Simulation summary

With r2SCAN meta-GGA, we obtain for Ca3Ni6RuB2 (R-3m) a D_calc of 6.11 g cm⁻³, an energy above the convex hull of competing phases of 42 meV atom⁻¹, an atomization energy per atom of 4.66 eV per atom and an electronic density of states at the Fermi level N(E_F) of 0.73 per eV per atom. Calculations on Sc4SeS5 (C2/m) with strained cells' stresses (r2SCAN) yield a longitudinal elastic constant supplied to AMSET of 103 GPa. Measurements on AgGaS2 (I-42d) find a band gap of 2.6 eV. With TASK, we obtain for chalcopyrite AgGaS2 (I-42d) a computed VBM–CBM gap of 2.43 eV. With Boltzmann equation in the hybrid HSE06, we obtain for layered lithium niobite a wave-like tunneling fraction of κ_L at 300 K from the Boltzmann transport equation with HSE06 of 1.14 %, a maximum-to-minimum directional phonon thermal conductivity ratio at 300 K from HSE06 of 5.15, a HSE06 lattice thermal conductivity along the least conductive direction at 300 K of 4.68 W/m·K, a mode-averaged phonon linewidth normalized by frequency at 300 K with the HSE06 hybrid functional of 1.8 % and an average κ_L at 300 K (HSE06, BTE) of 17.62 W/m·K. Calculations on ZnSnSbP (I2_12_12_1) with r2SCAN+rVV10 yield an atomic volume of 26.5 Å3/atom. Calculations on RuRhGa2 (Fm-3m) (spin-orbit: if heavy) with linear response in r2SCAN yield a λ of 0.17. Calculations on Zn2GeS4 (I-42m) with r2SCAN meta-GGA yield a bulk modulus K of 48 GPa. Calculations on La6Ni6P17 (I-43m) with r2SCAN meta-GGA yield a ΔE_f of -1.04 eV per atom. With r2SCAN+U, we obtain for Ni2Co(PO4)2 (P21) a bulk modulus K of 109 GPa. With r2SCAN meta-GGA, we obtain for Rh3Se8 (R-3) a computed VBM–CBM gap of 0.00 eV. With r2SCAN meta-GGA, we obtain for La2GeSi2 (Cmcm) an atomic volume of 23.8 Å3/atom. With r2SCAN+D4, we obtain for YB (R-3m) a net spin moment of 0.00 μB/atom. In the lab, Ba4Ga2O7 (P21/c) shows a volume of 17.47 Å³/atom (diffraction). Calculations on Ba4Ga2O7 (P2_1/c) with r2SCAN meta-GGA yield an atomic volume of 17.5 Å3/atom. With r2SCAN meta-GGA, we obtain for AlTi4N3 MAX phase a r2SCAN λ⟨ω²⟩ with spin-orbit correction where applied of 240 meV² and a logarithmic average phonon frequency ω_log in r2SCAN, including any spin-orbit correction of 36.3 meV. With r2SCAN, from the optical spectrum, we obtain for Sc2SbTe (P6_3/mmc) a Drude plasma energy ħω_p of 3.17 eV. With r2SCAN meta-GGA, we obtain for ErWC2 (Pnma) a spin polarization P of the electric current (P < 0 for minority spin) of 0.00 %, a minimum plasma frequency over all directions of 2.59 eV, a maximum directional plasma frequency ω_p,max of 3.84 eV, a ρλ figure of merit of 21.4 10⁻¹⁶ Ω m², a minimum ρλ over the transport axes of 17.0 10⁻¹⁶ Ω m² and a highest ρλ among the transport axes of 31.4 10⁻¹⁶ Ω m². With r2SCAN meta-GGA, we obtain for CuGaSeS (Cc) (temperature: 300) a lattice contribution to the thermal conductivity at 300 K, maximized over direction (Boltzmann equation, r2SCAN functional) of 8.26 W/m·K, an isotropic average of the lattice thermal conductivity tensor at 300 K without isotopic disorder (phonon Boltzmann equation, r2SCAN meta-GGA) of 7.49 W/m·K, a four-phonon scattering fraction for heat-carrying modes at 300 K from the Boltzmann transport equation with r2SCAN of 11.4 %, a Λ at κ_cum/κ_L = 0.5 (r2SCAN phonon BTE, 300 K) of 153.0 nm, an a-axis lattice thermal conductivity at 300 K (r2SCAN, phonon BTE) of 7.54 W/m·K and a lattice thermal conductivity along the b axis at 300 K (BTE, r2SCAN) of 6.49 W/m·K. Calculations on Hf3SiO8 (C2) (wavelength: 193, thickness: 1200, diameter: 40, bias: 3, gap: HSE06, bands: semilocal) with HSE06, with r2SCAN's spin-orbit correction yield a computed photodiode band gap of 6.30 eV. With DD-r2SCANH with spin-orbit coupling, we obtain for MgGeTeO6 (P-31c) a DD-r²SCANH E_g(min. direct) − E_g(fundamental) of 0.09 eV. Calculations on Al5Sb3Te3 (Pmm2) with r2SCAN meta-GGA yield a computed direct band gap of 1.27 eV. Calculations on CaLaMnTaO6 (Pc) with r2SCAN meta-GGA yield a shear modulus G of 65 GPa and an elastic modulus of 171 GPa. Calculations on Sr2LaSbO6 (P2_1/c) with r2SCAN meta-GGA yield a lattice contribution to the thermal conductivity at 300 K, maximized over direction (Boltzmann equation, r2SCAN functional) of 2.53 W/m·K. Calculations on the Lu6RhBi2 (11-20) surface (P-62m) with r2SCAN meta-GGA yield a γ_surf of 0.96 J/m². Calculations on HgSiN2 (Pna2_1) with r2SCAN meta-GGA yield a shear modulus G of 89 GPa and an elastic modulus of 231 GPa. Calculations on Mn6RhPt (P4/mmm) with r2SCAN meta-GGA yield a shear modulus G of 77 GPa and an elastic modulus of 192 GPa. Calculations on the (01-12) surface plane of keithconnite (Pd20Te7) with r2SCAN+rVV10 yield a γ_surf of 1.14 J/m². Experiment gives Zr2CuSb3 (P-4m2) a volume of 22.51 Å³/atom (diffraction). Calculations on Zr2CuSb3 (P-4m2) with r2SCAN+rVV10 yield an atomic volume of 21.9 Å3/atom. With Meep, on r2SCAN+D4, we obtain for 1T-rhodium ditelluride (P-3m1) a wire-grid extinction ratio (ER) at λ = 248 nm of 18.3 dB and an optical transmission through the wire-grid polarizer (WGP) at 248 nm of 43 %. With r2SCAN meta-GGA, we obtain for HgCd2S3 (Cmc2_1) a bulk modulus K of 60 GPa. With r2SCAN meta-GGA, we obtain for the tetragonal niobium oxide phosphate (001) surface an ionization energy of 9.14 eV. Calculations on Ni2TiSi (P63/mmc) with r2SCAN meta-GGA yield an atomic volume of 12.3 Å3/atom. Calculations on Ca3TaN3 (Cmcm) with r2SCAN meta-GGA yield a ΔE_f of -1.25 eV per atom.